Computed values

formula & space group & case & lab value & theory & result \\
\hline
Gd$_{2}$Co$_{6}$Ni$_{11}$ & R$\bar{3}$m & - & - & DFT-PBE & largest atomic moment 7.07 μB; magnetisation 0.01 T; size of the spin polarisation at Fermi level 72 %; lead of parallel spins over the best other order -10 meV per magnetic atom \\
ErBi2O4I & P4/mmm & - & - & r2SCAN+rVV10 & formation energy -2.16 eV per atom \\
CsBe2(BO3)F2 & R32 & - & optical gap 8.23 eV (UV absorption edge) & DFT-HSE06 & computed least direct gap 8.01 eV \\
MgZnTe2 & I-42d & - & - & HSEsol & computed band gap 2.72 eV \\
Mn$_{2}$VO$_{6}$ & P4$_{2}$/mnm & - & - & B3LYP & computed band gap 2.33 eV \\
Li$_{9}$Si$_{2}$ & R$\bar{3}$m & - & - & DFT-PBE & computed band gap 0.00 eV \\
CaSnP$_{2}$Se$_{6}$ & P2$_{1}$ & - & - & r2SCAN+rVV10 & computed band gap 1.96 eV \\
CdZn(OH)4 & Pm & - & - & r2SCAN+D4 & magnetic moment 0.00 μB per atom \\
AgPbF$_{7}$ & P$\bar{1}$ & - & - & DFT-HSE06 & magnetic moment 0.00 μB per atom \\
LuCoPb & P$\bar{6}$2m & - & - & DFT-r2SCAN & magnetic moment 0.16 μB per atom \\
TiTaTe$_{4}$ & P2/c & - & - & r2SCAN+rVV10 & volume 27.4 Å³ per atom \\
α-La$_{2}$S$_{3}$ & - & - & density 4.93 g/cm³ (type A); La2S3 (phase not stated): cohesive energy 6.04 eV per atom (heats of formation) & DFT-PBE & density 4.92 g/cm³; energy above competing phases -52 meV/atom; cohesive energy 5.74 eV/atom \\
Mn$_{4}$Co$_{2}$Ga$_{2}$B & I4/mmm & - & - & DFT-r2SCAN & density 7.33 g/cm³; cohesive energy 4.00 eV/atom; states at Fermi level 0.412 per eV per atom \\
ZrI2 & P-1 & - & ZrI2 (α (β-MoTe2 type), P21/m): band gap 0.1 eV (approximate, electrical) & r2SCAN+D3 & computed least direct gap 0.34 eV \\
RaTiO$_{3}$ & P4mm & - & - & r2SCANh & volume 13.8 Å³ per atom \\
Ta5GeC4 & R3m & - & - & DFT-r2SCAN & volume 12.3 Å³ per atom \\
Rh2TaSbO8 & Imm2 & - & - & DFT-HSE06 & computed band gap 1.59 eV \\
BiAu3Br6 & R-3 & - & - & r2SCAN+D4 & magnetic moment 0.00 μB per atom \\
NaLi$_{2}$AgO$_{2}$ & Ibam & - & - & DFT-r2SCAN & density 4.25 g/cm³; energy above competing phases 82 meV/atom; cohesive energy 3.49 eV/atom \\
Cs2GeF6 & Fm-3m & - & volume 20.18 Å³/atom (diffraction) & DFT-HSE06 & volume 21.1 Å³ per atom \\
MnZrN & P4/mmm & - & - & r2SCAN+rVV10 & largest atomic moment 3.72 μB; magnetisation 0.43 T; size of the spin polarisation at Fermi level 31 %; lead of parallel spins over the best other order -134 meV per magnetic atom \\
RuP4 & C2/c & - & - & r2SCAN+rVV10 & formation energy -0.49 eV per atom \\
Cs$_{2}$Rb$_{3}$K$_{4}$As$_{3}$ & P$\bar{3}$m1 & - & - & r2SCAN+rVV10 & shear modulus 9.5 GPa; Young's modulus 24.2 GPa \\
Ca$_{2}$Ir$_{3}$Al & P6$_{3}$/mmc & - & - & DFT-r2SCAN & volume 17.7 Å³ per atom \\
elpasolite Cs$_{2}$KScCl$_{6}$ & - & - & - & DFT-HSE06 & computed least direct gap 5.70 eV \\
NiMnS$_{2}$ & R$\bar{3}$m & start: HSE06 & - & DFT (HSE06) & band gap of the HSE06 run from which G0W0 starts 1.44 eV \\
Y$_{3}$SbSe$_{6}$ & P2$_{1}$/m & - & - & DFT-HSE06 & computed band gap 1.92 eV \\
MoIrAl2 & P4/nmm & - & - & DFT-PBE & density 9.67 g/cm³; energy above competing phases 84 meV/atom; cohesive energy 5.68 eV/atom; states at Fermi level 0.43 per eV per atom \\
AlSiCN & P3m1 & - & - & DFT-r2SCAN & shear modulus 157 GPa; Young's modulus 380 GPa \\
NiAl$_{2}$S$_{4}$ & P$\bar{3}$m1 & - & - & DFT-r2SCAN & density 2.87 g/cm³; cohesive energy 4.41 eV/atom \\
LiLaAu2 & Fm-3m & - & - & DFT-r2SCAN & volume 22.7 Å³ per atom \\
MgO & - & - & formation enthalpy -601.6 kJ/mol, or -3.118 eV/atom & DFT-r2SCAN & formation energy -2.97 eV per atom \\